Crystal  Symmetry  System  expt.  Method  Remark  Result
ordered Sn₀.₅Si₀.₅O₂  Cmmm  (001) in-plane biaxial strain of +1%  -  DFT-PBEsol  -  lattice parameter a 6.338 Å; cell parameter along the b axis 6.501 Å; lattice parameter c 2.937 Å; density 5.784 g cm⁻³; mean nearest-neighbor separation 1.848 Å; shortest center-to-vertex distance in the Si coordination polyhedron 1.780 Å
ScAl2BN4  Pm  -  -  DFT-PBE  -  E_form -1.1 eV atom⁻¹
Pd  -  at a pressure of 6 GPa  Pd (Fm-3m) at ambient pressure: volume 14.75 Å³/atom (diffraction)  DFT-PBE  -  mean atomic volume 15 Å^3/atom
Ni₄NbGe₃  Pm  -  -  DFT (LDA)  -  E_form -0.3 eV atom⁻¹
LaMn₉Si₂  I4₁/amd  -  -  DFT-PBE  -  mean atomic volume 13 Å^3/atom
SbNbSe₄  -  ultrathin sheet  -  DFT-PBE  -  calculated VBM–CBM gap 0.0 eV
β-WC  -  (110) in-plane biaxial strain of -0.5%  -  DFT-PBE  -  electronic DOS in a window of about ±0.2 eV centered on the Fermi energy 0.522 states/eV per atom; E(ε) − E(0) 0.994 meV per atom; mean in-plane stress (negative in compression) -3.213 GPa
SnSi₅C₆  P3m1  -  -  PET-MAD-S 1.6 (machine-learned potential)  -  B0 196 GPa
Sn₂CGe  P3m1  -  -  DFT-PBEsol  -  Voigt–Reuss–Hill shear modulus 33.06 GPa; Young's modulus (Voigt–Reuss–Hill average) 86.47 GPa; elastic tensor component C11 110.5 GPa; elastic tensor component C12 58.49 GPa; elastic tensor component C13 44.74 GPa; elastic tensor component C33 162.3 GPa
Sr₃HfTi₂O₉  P4/mmm  -  -  DFT-PBE  doubtful: it includes the strain energy of another functional's geometry  E_form -3.2 eV atom⁻¹
ordered Cd₀.₅Zn₀.₅S₀.₇₅Se₀.₂₅  R3m  -  -  SevenNet-0+D3(BJ) (machine-learned potential)  -  E_form -0.7 eV atom⁻¹
TaP  I4₁md  -  highest zone-centre phonon 410.9 cm⁻¹ (non-centrosymmetric body-centred tetragonal (NbAs type), single crystal, 300 K, polarized micro-Raman)  PET-OMAD-S (machine-learned potential)  without LO-TO splitting  highest phonon wavenumber at q = 0 (without LO–TO splitting) 394 cm⁻¹
ordered In₀.₅Ga₀.₅Sb  Cm  (100) in-plane biaxial strain of -1.2%  -  PET-OMAD-S (machine-learned potential)  -  E(ε) − E(0) 2.710 meV per atom; mean in-plane stress (negative in compression) -1.158 GPa
B-Ta₂O₅  -  (001) in-plane biaxial strain of -1.2%  -  DFT-r2SCAN  doubtful  hole effective mass (harmonic mean over directions) 3.487 m0
Ag₂Se  Fm3̄m  -  Ag2Se (P212121): formation enthalpy -37.67 kJ/mol  DFT-PBE  doubtful: it includes the strain energy of another functional's geometry  E_form 0.0 eV atom⁻¹
wurtzite BAs  P6₃mc  (0001) in-plane biaxial strain of -2%  unstrained BAs (F-43m): band gap 1.8 eV (approximate value)  HSE06@PBE  -  calculated VBM–CBM gap 1.8 eV
Zr₂NbCN₂  Immm  -  -  WC  -  electronic DOS in a window of about ±0.2 eV centered on the Fermi energy 0.333 states/eV per atom
MnPdPtCo  P4mm  -  -  DFT (LDA)  doubtful: it includes the strain energy of another functional's geometry  E_form 0.1 eV atom⁻¹
Ni₂GaSb  Pmn2₁  [001] axis strained uniaxially by +1.2%  -  DFT-PBEsol  -  mean atomic volume 15 Å^3/atom
bcc Ag  -  -  -  DFT-PBEsol  doubtful  energy relative to the face-centred cubic (fcc) structure 46.16 meV per atom
HfNb₅CN₅  P3m1  -  -  DFT-r2SCAN  -  lattice parameter a 3.159 Å; lattice parameter c 15.29 Å; density 9.110 g cm⁻³; mean nearest-neighbor separation 2.194 Å; shortest center-to-vertex distance in the Hf coordination polyhedron 2.185 Å; maximum first-shell Hf–neighbour separation r_max 2.231 Å
Cd7ZnS8  P3m1  +1.6% biaxial strain in the (11-20) plane  -  HSE06@PBE  -  calculated minimum direct band gap 2.035 eV
GaP  -  -  smallest direct gap 2.8 eV (zincblende, 0 K)  HSE06@PBE  -  calculated minimum direct band gap 3.059 eV
WVS4  P-6m2  -0.5% biaxial strain in the (0001) plane  -  PBE+D3(BJ)  -  electronic DOS in a window of about ±0.2 eV centered on the Fermi energy 0.312 states/eV per atom; DOS spin polarization near EF -34.84 %; highest spin moment of any atom 0.605 μ_B
CsTlPb₂F₆  R3  (0001) in-plane biaxial strain of -0.5%  -  DFT-PBE  -  lattice parameter a 6.863 Å; lattice parameter c 16.52 Å; density 6.398 g cm⁻³; mean nearest-neighbor separation 2.512 Å; shortest center-to-vertex distance in the Cs coordination polyhedron 3.036 Å; maximum first-shell Cs–neighbour separation r_max 3.201 Å
Ti₂Ta₂Ru₅Ni  P4mm  [100] axis strained uniaxially by -3.6%  -  DFT (LDA)  doubtful: the smearing may have much effect on the result  highest spin moment of any atom 0.003 μ_B
Ru₂Si  Pnma  (100) in-plane biaxial strain of -1%  -  DFT-r2SCAN  -  electronic DOS in a window of about ±0.4 eV centered on the Fermi energy 0.734 states/eV per atom; E(ε) − E(0) 3.941 meV per atom; mean in-plane stress (negative in compression) -4.861 GPa
H₂PbNi₂As₂O₁₀  C2/m  with the lattice vectors of H₂PbRu₂As₂O₁₀  -  DFT (LDA)  -  net magnetization 0.1 μ_B/atom
NiAs-type PtSb  -  -  volume 20.20 Å³/atom (diffraction)  DFT-r2SCAN  -  mean atomic volume 21 Å^3/atom
SrBiSe₂F  -  ultrathin sheet  -  DFT-PBEsol  -  EA 4.5 eV
Co₄TiAl₃  Im3̄m  -  -  DFT-PBE  -  net magnetization 0.1 μ_B/atom
AlTaO₄  Cmmm  -  -  DFT-r2SCAN  -  calculated VBM–CBM gap 2.3 eV